## TiMn4Fe3O12 [Im-3]
DFT (r2SCAN) results
net spin moment: 1.30 μ_B/atom

## Y4Mn13B4 [Cmmm]
DFT (PBE) results
net spin moment: 1.07 μ_B/atom

## sodium manganese(III) oxide [P-1], -1% biaxial strain in the (001) plane
DFT (PBEsol) results
net spin moment: 0.00 μ_B/atom

## C14 Laves phase NbFe2 [P63/mmc], -1% biaxial strain in the (0001) plane
DFT (PBE) results
net spin moment: 0.64 μ_B/atom

## Sr2MnCu2O5 [Cmmm]
PBE+U results
net spin moment: 0.00 μ_B/atom

## CoTa2 [Fm-3m]
SCAN results
net spin moment: 0.37 μ_B/atom

## post-perovskite calcium iridate, +1% biaxial strain in the (001) plane
DFT (LDA) results
net spin moment: 0.00 μ_B/atom
expt.: unstrained CaIrO3 (Cmcm): saturation moment per atom = 0.008 μB (polycrystal, 5 K, SQUID magnetometry)

## Mn2SSe [C2/m], +0.8% uniaxial strain along [001]
hybrid DFT (HSE06) results
net spin moment: 0.00 μ_B/atom

## H2MnO2, nanosheet, +1% biaxial strain in its plane
DFT (r2SCAN) results
net spin moment: 1.00 μ_B/atom

## NbMoV2Se8 [Pmmm]
DFT (PBEsol) results
remark: doubtful
net spin moment: 0.10 μ_B/atom

## Co2Cu [P-3m1]
RPBE results
net spin moment: 1.11 μ_B/atom

## cubic strontium ferrate(IV)
DFT (PBE) results
net spin moment: 0.71 μ_B/atom
expt.: saturation moment per atom = 0.7 μB (in a saturating field, 4 K, pulsed-field magnetization along [111])

## Co2GeSi [Pmn21]
DFT (r2SCAN) results
net spin moment: 0.26 μ_B/atom

## Mn2FePd3 [Pmmm]
LAK results
remark: not the ground state
net spin moment: 2.04 μ_B/atom

## Mo3ReS5Se3 [P3m1], +0.8% biaxial strain in the (0001) plane
PBE+D3(BJ) results
net spin moment: 0.04 μ_B/atom

## iron monoantimonide [P63/mmc], spins alternating (0001) planes
DFT (PBEsol) results
net spin moment: 0.00 μ_B/atom

## VMoCl6 [P-31m], +2% biaxial strain in the (10-10) plane
rVV10 results
net spin moment: 0.49 μ_B/atom

## Pt2RuIrSi4 [Pm], at 12 GPa
LAK results
net spin moment: 0.03 μ_B/atom

## PbCaVO4 [I4mm]
DFT (PBE) results
net spin moment: 0.13 μ_B/atom

## HfZr2VSe8 [R3m], at 4 GPa
DFT (PBEsol) results
net spin moment: 0.14 μ_B/atom

## LaNi4Sn2 [I4/mcm]
DFT (PBE) results
net spin moment: 0.00 μ_B/atom

## KCrO2 [C2/m], +2% biaxial strain in the (100) plane
SCAN results
net spin moment: 0.00 μ_B/atom

## HfCoNiSi2 [I-4m2]
DFT (r2SCAN) results
net spin moment: 0.24 μ_B/atom

## Sr2RuTaO6 [P4/mmm], +2.25% uniaxial strain along [110]
DFT (LDA) results
net spin moment: 0.08 μ_B/atom